At the HSE06@PBE level, Cs2LiBiCl6 (Fm-3m) (on the lattice of Cs2LiYCl6) shows a theoretical E_g^dir of 4.922 eV.

At the r2SCAN level, K4TlF5 (I4) (remark: doubtful: the cell's symmetry or starting geometry may have kept it from a lower structure) shows a theoretical E_g^dir of 4.959 eV.

At the HSE06 level, GaBP2 (P3m1) (biaxially strained by -3% in the (0001) plane) shows a theoretical E_g^dir of 1.407 eV, a strain energy E_s of 25.09 meV per atom and a mean in-plane normal stress in the tension-positive convention of -8.978 GPa.

At the HSE06 level, Pb4SnS4Se (R-3m) (biaxially strained by +2% in the (0001) plane, cell otherwise fixed) shows a theoretical E_g^dir of 0.738 eV, a strain energy E_s of 8.051 meV per atom and a mean in-plane normal stress in the tension-positive convention of 2.319 GPa.

Measurements on BN (hexagonal (layered), P63/mmc) find a smallest direct gap of 6.42 eV (film, 300 K, photocurrent excitation spectroscopy). According to optB86b-vdW, BN (boron nitride) (P-6m2) (P = 3 GPa) has a theoretical E_g^dir of 4.310 eV.

Measurements on unstrained BeO (P63mc) find a band gap of 10.59 eV (ground-state structure, not zinc-blende). At the HSE06 level, β-beryllium oxide (biaxially strained by +2.4% in the (100) plane, cell otherwise fixed) shows a theoretical E_g^dir of 8.604 eV.

At the GW (G0W0@PBEsol) level, LiSrAs (P-6m2) (on the lattice of LiBaAs) shows a theoretical E_g^dir of 1.326 eV.

At the DD-RSH-CAM level, Zn2Si2PAs3 (C2) (+1% biaxial strain in the (001) plane) shows a theoretical E_g^dir of 1.837 eV.

According to PBEsol, AlB2N3 (P3m1) (P = 2.5 GPa) has a theoretical E_g^dir of 4.017 eV.

At the GLLB-SC level, HfZrO4 (HZO) (P-4m2) (P = 2.5 GPa) shows a theoretical E_g^dir of 7.536 eV.

According to HSE06, BaAlGaSe4 (Ama2) (ε_[001] = +3%, uniaxial) has a theoretical E_g^dir of 3.486 eV.

According to HSE06, Cd2Be2S3Se (R3m) (ε_[1-100] = -1.5%, uniaxial) has a theoretical E_g^dir of 2.566 eV.

As measured, unstrained PbHfO3 (perovskite, Pbam) has a band gap of 3.4 eV (optical measurement). According to N12-SX, PbHfO3 (R3m) (-2.25% biaxial strain in the (0001) plane) has a theoretical E_g^dir of 4.304 eV.

According to mBJ, CdHgZn3S5 (R3m) has a theoretical E_g^dir of 2.069 eV.

At the r2SCAN-L level, Ga2Al2BP5 (R3m) shows a theoretical E_g^dir of 0.957 eV.

According to OFR2, SnGeO2 (P4/nmm) has a theoretical E_g^dir of 1.979 eV.

At the r2SCANh level, PbCdSe2 (R-3m) shows a theoretical E_g^dir of 1.520 eV.

According to r2SCAN+D3(BJ), Cs2LiAuF6 (I4/mmm) ([110]–[001] shear strain: +2.25%) has a theoretical E_g^dir of 2.317 eV.

According to PBEsol, NaHf2N3 (P-3m1) (biaxially strained by +0.5% in the (0001) plane) has a theoretical E_g^dir of 2.590 eV.

At the HISS level, PbGeO4 (P-42_1m) shows a theoretical E_g^dir of 2.661 eV and a reciprocal of the direction-averaged inverse hole effective mass of 1.601 mₑ.

According to HSE06, IrInS (Pmn2_1) has a theoretical E_g^dir of 1.310 eV.

At the HSE06 level, GeC (germanium carbide) (P4_2/mnm) (lattice parameters set to SiC values) shows a theoretical E_g^dir of 3.495 eV.

In experiments on unstrained In2O3 (bixbyite, Ia-3), the band gap is 2.9 eV (direct). At the HSE06 level, bixbyite indium oxide (biaxially strained by +2.4% in the (001) plane, cell otherwise fixed) shows a theoretical E_g^dir of 2.302 eV.

At the LAK level, TeO3 (R-3c) (+1.2% biaxial strain in the (0001) plane) shows a theoretical E_g^dir of 2.020 eV.